La5Cu6O4S7 (Imma): calculated and measured properties

Band gap
- calculated, r2SCAN: 0.00 eV
- calculated, HSE06: 0.00 eV
- expt.: 2.0 eV (optical gap, orthorhombic layered oxysulfide, powder, 298 K, diffuse reflectance)